DFT results

## SnFeCuLiS4 in I-4, (110) surface plane
DFT-r2SCAN results
remark: may be polar
surface energy γ: 0.56 J/m²

## Co3Mn2HfSb3 in Imm2, double counting: fixed, bands: r2scan, kelvin: 600, wavelength: 5000
r2SCAN+DMFT at 600 K with no U on the anions and a fixed double counting results
energy gap of the paramagnetic phase in the DMFT optical-response calculation: 0.0 eV
DMFT reflectance at 5000 nm: 72 %
α(5000 nm) from DMFT: 15.1 per μm
optical spectral weight ratio SW_DMFT/SW_band (0.5 eV cutoff): 61 %
flat-surface solar absorptivity calculated by DMFT: 51 %
DMFT luminous transmittance of a 10 nm thick metallic film: 31 %

## dimorphite (As4S3) in Pnma
DFT-HSE06 results
calculated direct gap E_g^dir: 2.86 eV

## Sc6Ni7Ga16 in Fm-3m
DFT-r2SCAN results
volume per atom: 15.0 A^3/atom

## Sc6WO12 in R-3
DFT-HSE06 results
volume per atom: 11.3 A^3/atom
experiment: volume 11.64 Å³/atom (diffraction)

## Ga2PSe in P42/m
r2SCAN+rVV10 results
magnetic moment per atom: 0.00 μ_B/atom

## InCaCsS3 in Cmcm
optB88-vdW results
heat of formation: -1.46 eV/atom

## In2SiSe in I-42d
G0W0 with spin-orbit coupling results
calculated electronic band gap: 0.98 eV

## SnMgBa in P4/nmm
DFT-r2SCAN results
heat of formation: -0.70 eV/atom

## AlBa11As9 in Iba2, temperature: 300
r2SCAN+rVV10 results
four-phonon scattering rate of heat-carrying phonons normalized to their total rate at 300 K (Boltzmann equation, r2SCAN functional): 12.6 %
κ-weighted median phonon MFP (r2SCAN, BTE, 300 K): 24.5 nm

## ZnNi3Ge2 in P6/mmm
DFT-PBEsol results
K_0: 154 GPa

## Al2Be12Mg3N12 in P-31m
DFT-HSE06 results
magnetic moment per atom: 0.00 μ_B/atom

## IrCoFe2 in Fm-3m, (111) surface plane
DFT-r2SCAN results
surface energy γ: 2.56 J/m²

## SnAg3 in Fm-3m
r2SCAN, from the Fermi surface results
average plasma frequency ω_p: 6.71 eV

## MgTi3Pt4Ge4 in P-43m
DFT-r2SCAN results
heat of formation: -0.84 eV/atom

## La2BiTe3 in P-4m2, (111) surface
r2SCAN+rVV10 results
surface energy γ: 0.62 J/m²